DFT results

Task: estimate the r²SCAN result for MgGeN₂ (space group Cm).
Answer: linear pressure coefficient of Eg 38.2 meV/GPa, calculated band gap volume deformation potential -6.10 eV, calculated logarithmic volume derivative of the minimum direct bandgap -6.12 eV and incompressibility K 160 GPa

Q: What does r2SCAN+rVV10 give for α-SnSe?
A: The linear pressure coefficient of Eg is -97.9 meV/GPa, the calculated band gap volume deformation potential is 2.84 eV, the calculated logarithmic volume derivative of the minimum direct bandgap is 4.36 eV and the incompressibility K is 29.0 GPa.
Experimentally, SnSe (Pnma) has a bulk modulus of 31.1 GPa (alpha-SnSe, GeS type, orthorhombic Pnma, synchrotron powder XRD in DAC).

Q: What does r²SCAN give for Lu4Zr3O12 (space group P-1)?
A: The linear pressure coefficient of Eg is -1.7 meV/GPa, the calculated band gap volume deformation potential is 0.31 eV, the calculated logarithmic volume derivative of the minimum direct bandgap is 0.19 eV and the incompressibility K is 180 GPa.

Task: estimate the r2SCAN+rVV10 result for AgScP2Se6 (space group P-31c).
Answer: linear pressure coefficient of Eg -82.1 meV/GPa, calculated band gap volume deformation potential 1.97 eV, calculated logarithmic volume derivative of the minimum direct bandgap 1.51 eV and incompressibility K 24.0 GPa

Q: What does r2SCAN+rVV10 give for C₁₄H₁₃NO₂ (space group P1̄)?
A: The linear pressure coefficient of Eg is -198 meV/GPa, the calculated band gap volume deformation potential is 2.11 eV, the calculated logarithmic volume derivative of the minimum direct bandgap is 2.08 eV and the incompressibility K is 10.7 GPa.

Task: estimate the r2SCAN+U result for FeGeSbO6 (space group P-31c).
Answer: linear pressure coefficient of Eg 20.0 meV/GPa, calculated band gap volume deformation potential -3.82 eV, calculated logarithmic volume derivative of the minimum direct bandgap -3.82 eV, fractional change in magnetic moment per fractional change in volume 0.00 and incompressibility K 191 GPa

Q: What does r²SCAN give for Cu₂HgSiSe₂S₂ (space group Fmm2)?
A: The linear pressure coefficient of Eg is 43.3 meV/GPa, the calculated band gap volume deformation potential is -3.08 eV, the calculated logarithmic volume derivative of the minimum direct bandgap is -3.08 eV and the incompressibility K is 71.2 GPa.

Task: estimate the r²SCAN result for Ca₂Ru₇O₁₈ (space group P1̄).
Answer: linear pressure coefficient of Eg -4.0 meV/GPa, calculated band gap volume deformation potential 0.49 eV, calculated logarithmic volume derivative of the minimum direct bandgap 0.66 eV, fractional change in magnetic moment per fractional change in volume 0.31 and incompressibility K 123 GPa

Q: What does r²SCAN give for AgVAsO₆ (space group C2/c)?
A: The linear pressure coefficient of Eg is 5.2 meV/GPa, the calculated band gap volume deformation potential is -0.48 eV, the calculated logarithmic volume derivative of the minimum direct bandgap is -0.73 eV, the fractional change in magnetic moment per fractional change in volume is 0.41 and the incompressibility K is 92.2 GPa.

Q: What does r2SCAN+rVV10 give for Rb₄Ca₃Br₁₀ (space group I4/mmm)?
A: The linear pressure coefficient of Eg is 103 meV/GPa, the calculated band gap volume deformation potential is -2.13 eV, the calculated logarithmic volume derivative of the minimum direct bandgap is -2.64 eV and the incompressibility K is 20.7 GPa.

Q: What does r²SCAN give for Bi3In5O12 (space group Ia-3d)?
A: The linear pressure coefficient of Eg is 10.2 meV/GPa, the calculated band gap volume deformation potential is -1.35 eV, the calculated logarithmic volume derivative of the minimum direct bandgap is -1.21 eV and the incompressibility K is 133 GPa.

Q: What does r2SCAN+rVV10 give for NH4HCO3 (space group Pccn)?
A: The linear pressure coefficient of Eg is 218 meV/GPa, the calculated band gap volume deformation potential is -4.79 eV, the calculated logarithmic volume derivative of the minimum direct bandgap is -4.84 eV and the incompressibility K is 21.9 GPa.

Task: estimate the r²SCAN result for MgGeIrO₆ (space group P3̄1c).
Answer: linear pressure coefficient of Eg -9.5 meV/GPa, calculated band gap volume deformation potential 1.23 eV, calculated logarithmic volume derivative of the minimum direct bandgap 1.06 eV, fractional change in magnetic moment per fractional change in volume 0.32 and incompressibility K 130 GPa

Q: What does r²SCAN give for Ga2Sn2S5 (space group Pna21)?
A: The linear pressure coefficient of Eg is -109 meV/GPa, the calculated band gap volume deformation potential is 2.95 eV, the calculated logarithmic volume derivative of the minimum direct bandgap is 3.46 eV and the incompressibility K is 27.1 GPa.

Task: estimate the r2SCAN+rVV10 result for Sc₂CF₂ (space group R3̄m).
Answer: linear pressure coefficient of Eg -21.6 meV/GPa, calculated band gap volume deformation potential 0.94 eV, calculated logarithmic volume derivative of the minimum direct bandgap 0.77 eV and incompressibility K 43.4 GPa

Q: What does r2SCAN+rVV10 give for Sn3S4 (space group C2/m)?
A: The linear pressure coefficient of Eg is -93.9 meV/GPa, the calculated band gap volume deformation potential is 3.21 eV, the calculated logarithmic volume derivative of the minimum direct bandgap is 3.21 eV and the incompressibility K is 34.2 GPa.

Q: What does r2SCAN+rVV10 give for C₉H₁₀N₄S₂ (space group P1̄)?
A: The linear pressure coefficient of Eg is -88.2 meV/GPa, the calculated band gap volume deformation potential is 0.96 eV, the calculated logarithmic volume derivative of the minimum direct bandgap is 0.81 eV and the incompressibility K is 10.8 GPa.

Task: estimate the r²SCAN result for KV₅Se₈ (space group Cm).
Answer: linear pressure coefficient of Eg 10.0 meV/GPa, calculated band gap volume deformation potential -0.54 eV, calculated logarithmic volume derivative of the minimum direct bandgap -0.60 eV, fractional change in magnetic moment per fractional change in volume 0.30 and incompressibility K 54.2 GPa

Q: What does r²SCAN give for BaGeO3 (space group P-1)?
A: The linear pressure coefficient of Eg is 32.2 meV/GPa, the calculated band gap volume deformation potential is -1.53 eV, the calculated logarithmic volume derivative of the minimum direct bandgap is -1.06 eV and the incompressibility K is 47.6 GPa.

Task: estimate the r2SCAN+U result for Sr2HoMoO6 (space group P21/c) (remark: 4f levels left out; 4f moments left out).
Answer: linear pressure coefficient of Eg -4.0 meV/GPa, calculated band gap volume deformation potential 0.60 eV, calculated logarithmic volume derivative of the minimum direct bandgap 0.30 eV, fractional change in magnetic moment per fractional change in volume 0.40 and incompressibility K 150 GPa

Q: What does r²SCAN give for Ba₂NdCu₂NbO₈ (space group P4/mmm) (remark: 4f levels left out; 4f moments left out)?
A: The linear pressure coefficient of Eg is 7.0 meV/GPa, the calculated band gap volume deformation potential is -0.91 eV, the calculated logarithmic volume derivative of the minimum direct bandgap is 0.49 eV, the fractional change in magnetic moment per fractional change in volume is 0.11 and the incompressibility K is 130 GPa.

Q: What does r2SCAN+rVV10 give for BaBi₂Se₄ (space group Cmcm)?
A: The linear pressure coefficient of Eg is -23.5 meV/GPa, the calculated band gap volume deformation potential is 1.22 eV, the calculated logarithmic volume derivative of the minimum direct bandgap is 1.22 eV and the incompressibility K is 51.8 GPa.

Q: What does r²SCAN give for Rb₂LiNd(BO₃)₂ (space group Pbcm) (remark: 4f levels left out)?
A: The linear pressure coefficient of Eg is 89.0 meV/GPa, the calculated band gap volume deformation potential is -5.15 eV, the calculated logarithmic volume derivative of the minimum direct bandgap is -5.15 eV and the incompressibility K is 57.9 GPa.

Task: estimate the r2SCAN+rVV10 result for Cs₄Sb₂O₅ (space group Cm).
Answer: linear pressure coefficient of Eg -6.7 meV/GPa, calculated band gap volume deformation potential 0.17 eV, calculated logarithmic volume derivative of the minimum direct bandgap 0.17 eV and incompressibility K 24.5 GPa

Q: What does r²SCAN give for NaBaIrH₆ (space group F4̄3m)?
A: The linear pressure coefficient of Eg is 18.1 meV/GPa, the calculated band gap volume deformation potential is -0.66 eV, the calculated logarithmic volume derivative of the minimum direct bandgap is -0.74 eV and the incompressibility K is 36.5 GPa.

Q: What does r2SCAN+rVV10 give for Sr₄SnS₅ (space group I4)?
A: The linear pressure coefficient of Eg is -106 meV/GPa, the calculated band gap volume deformation potential is 5.47 eV, the calculated logarithmic volume derivative of the minimum direct bandgap is 3.44 eV and the incompressibility K is 51.7 GPa.

Task: estimate the r²SCAN result for Pr₄Si₂O₇Se₃ (space group I4₁/amd) (remark: 4f levels left out).
Answer: linear pressure coefficient of Eg 9.3 meV/GPa, calculated band gap volume deformation potential -1.03 eV, calculated logarithmic volume derivative of the minimum direct bandgap -0.48 eV and incompressibility K 111 GPa

Task: estimate the r2SCAN+rVV10 result for LaMg₃Bi₃ (space group R3̄).
Answer: linear pressure coefficient of Eg -11.9 meV/GPa, calculated band gap volume deformation potential 0.44 eV and incompressibility K 36.8 GPa

Q: What does r²SCAN give for LiB5O7(OH)2 (space group P21/c)?
A: The linear pressure coefficient of Eg is 140 meV/GPa, the calculated band gap volume deformation potential is -3.53 eV, the calculated logarithmic volume derivative of the minimum direct bandgap is -3.47 eV and the incompressibility K is 25.3 GPa.

Task: estimate the r2SCAN+rVV10 result for Ba₄SeS₃ (space group Cmmm).
Answer: linear pressure coefficient of Eg -35.7 meV/GPa, calculated band gap volume deformation potential 1.61 eV, calculated logarithmic volume derivative of the minimum direct bandgap 1.61 eV and incompressibility K 45.0 GPa

Q: What does r2SCAN+U give for TmCrO₄ (space group I4₁22) (remark: 4f levels left out; 4f moments left out)?
A: The linear pressure coefficient of Eg is 1.4 meV/GPa, the calculated band gap volume deformation potential is -0.20 eV, the calculated logarithmic volume derivative of the minimum direct bandgap is 0.15 eV, the fractional change in magnetic moment per fractional change in volume is 0.40 and the incompressibility K is 148 GPa.

Task: estimate the r²SCAN result for Mg₂ZnSb₂ (space group P3m1).
Answer: linear pressure coefficient of Eg 16.8 meV/GPa, calculated band gap volume deformation potential -0.82 eV, calculated logarithmic volume derivative of the minimum direct bandgap -3.45 eV and incompressibility K 48.8 GPa